Crystal & Symmetry & Case & Functional & Result & experimental value \\
\hline
hexagonal ScAs & P6$_3$/mmc, hexagonal & - & r2SCAN & ρ 4.71 g/cm^3; cohesive energy of the solid 4.96 eV per atom; density of states at the Fermi level 0.117 per eV per atom & ScAs (Fm-3m): cohesive energy 945 kJ/mol, or 4.9 eV per atom (heats of formation) \\
triclinic Ag$_2$CuVO$_4$ & P1, triclinic & - & r2SCAN+rVV10 & elastic shear modulus 22 GPa; Young's modulus 62 GPa & - \\
tetragonal Ti$_2$VO$_6$ & P4$_2$/m, tetragonal & double counting: following, bands: r2scan, kelvin: 600, wavelength: 633 & r2SCAN+DMFT at 600 K with no U on the anions, paramagnetic, at long wavelengths & long-wavelength refractive index from DMFT 2.75 & - \\
CdAl30SiSb32 & P-42m & - & r2SCAN+rVV10 & direction-averaged CLTE at 300 K (full QHA with r2SCAN) 4.4 ppm/°C; percentage of the positive CTE contribution offset by negative-Grüneisen modes at 300 K (r2SCAN+vdW) 32 % & - \\
cubic Cu$_3$Hf$_2$Nb$_2$O$_{12}$ & Pn$\bar{3}$, cubic & - & r2SCAN+U & elastic shear modulus 104 GPa; Young's modulus 270 GPa & - \\
AlS & P2/m & - & r2SCAN & ΔE$_f$ -1.00 eV per atom & - \\
rhombohedral In$_2$Al$_3$BiSb$_4$ & R3m, rhombohedral & - & HSE06+D3 & theoretical VBM–CBM gap 1.09 eV & - \\
rhombohedral Cu$_3$ScSe$_3$ & R$\bar{3}$, rhombohedral & temperature: 300, bands: hse06, carriers: electrons, doping: 19 & r2SCAN's bands fitted to HSE06's (with spin-orbit coupling) & energy gap E$_g$ of the band structure used, at the HSE06+SOC level 1.54 eV & - \\
rhombohedral HfAs$_2$S$_2$ & R$\bar{3}$m, rhombohedral & temperature: 300 & Boltzmann equation in the hybrid HSE06+D3 & mode-averaged relative phonon linewidth ⟨Γ/ω⟩ (HSE06 + BTE, 300 K) 2.20 %; coherence (tunnelling) conductivity normalised to total κ$_L$ at 300 K (HSE06 + BTE) 0.00 % & - \\
rock-salt CaO & Fm-3m & - & PBE0 & ΔE$_f$ -3.02 eV per atom & formation enthalpy -635 kJ/mol (298 K, Kubaschewski thermochemical tables) \\
cubic MoIrGa & F$\bar{4}$3m, cubic & - & r2SCAN+rVV10 & ρ 11.69 g/cm^3; energy relative to competing phases 103 meV/atom; cohesive energy of the solid 5.83 eV per atom; density of states at the Fermi level 0.069 per eV per atom & - \\
WMoF6 & R-3 & - & r2SCAN+U+rVV10 & theoretical smallest direct band-gap energy E$_g$,dir 4.06 eV; theoretical band gap with SOC 3.64 eV & - \\
Hf5ON4 & I4/m & - & r2SCAN & magnetization M 0.00 Bohr magnetons per atom & - \\
monoclinic KScBr$_4$ & P2$_1$/c, monoclinic & - & HSE06 & theoretical VBM–CBM gap 4.50 eV & - \\
cubic HfPtSn & F$\bar{4}$3m, cubic & - & r2SCAN & volume per atom 21.3 Å³ per atom & volume 20.94 Å³/atom (diffraction) \\
orthorhombic Cs$_3$AuBr & Ama2, orthorhombic & - & r2SCAN & reflectance difference between polarizations at 633 nm 2 points & - \\